DFT results

compound  space group  case  theory  volume [Å³/atom]  expt.
SbSeCl  P3m1  -  PET-OMAD-S+D3(BJ) (machine-learned potential)  26  -
Nb7V  I4/mmm  -  PBEsol  17  -
TiIr3  P6_3/mmc  -  MACE-MPA-0 (machine-learned potential)  14  TiIr3 (Pm-3m): volume = 14.21 Å³/atom (diffraction)
TiNbP2  P-3m1  -  PBEsol+SOC  15  -
ScAgTe2  P-42_1m  -  MS0  27  -
ordered Sn0.5Si0.5O2  I4_1/a  -  MACE-MPA-0+D3(BJ) (machine-learned potential)  10  -
AgRhF4  Cmmm  -  rVV10  15  -
NaMgAsO4  I-4  at 20 GPa  r2SCAN+D3(BJ)-ATM  11  -
BaLaF5  C2/c  -  PBEsol  16  -
RhAsSe  P2_13  -0.75% biaxial strain in the (111) plane  r²SCAN  18  -
ordered MgTe0.25S0.75  Cm  -  PET-MAD-S 1.6 (machine-learned potential)  25  -
PdAu  C2/m  -  PBEsol  16  -
LaSc3  Cmmm  -  MACE-MPA-0 (machine-learned potential)  28  -
Au2Zn  C2/m  -  PBEsol  16  -
ZnSiAs2 (zinc silicon diarsenide)  R3m  at 1.5 GPa  HSE06  22  -
Pt3Ag  Cmmm  -  HSE06  16  Pt3Ag (Pm-3m): volume = 14.83 Å³/atom (diffraction)
Ni4InSn7  Amm2  -  r2SCAN+rVV10  18  -
AuScS2  R-3m  -  PBEsol  22  -
HgSbP  Cm  +1.6% uniaxial strain along [010]  rVV10  29  -
AuIrSe2  R-3m  -  HSE06  22  -
AgGa3As2Te2  P-4m2  -  HSE06  27  -
PbZn3O4  P-4m2  -  r²SCAN  14  -
Cu3InSnSe2  R-3m  -  PET-OMat-S (machine-learned potential)  20  -
Cs3Ag2I  P4/mmm  -  MS-PBEl  52  -
Sr2Mg4Bi3Sb  Amm2  -  HSE06  31  -
CdIn4Sb4S  R3m  -  AM05  33  -
beta-PbO2  P42/mnm  -1.2% biaxial strain in the (100) plane  vdW-DF3-opt1  14  unstrained PbO2 (P42/mnm): volume = 13.88 Å³/atom (diffraction)
Y2BiO2  I4/mmm  -  PET-OMat-S (machine-learned potential)  21  -
ordered Ga0.25Al0.75N  C2/m  -3% biaxial strain in the (001) plane  r²SCAN  8  -
TaS2 (tantalum disulphide)  R-3m  -  rVV10  20  TaS2 (Fmm2): volume = 35.06 Å³/atom (diffraction)
Ca8N2Sb2TeSe  Amm2  -  r²SCAN  25  -
YInS3  Pnma  -  r²SCAN  22  -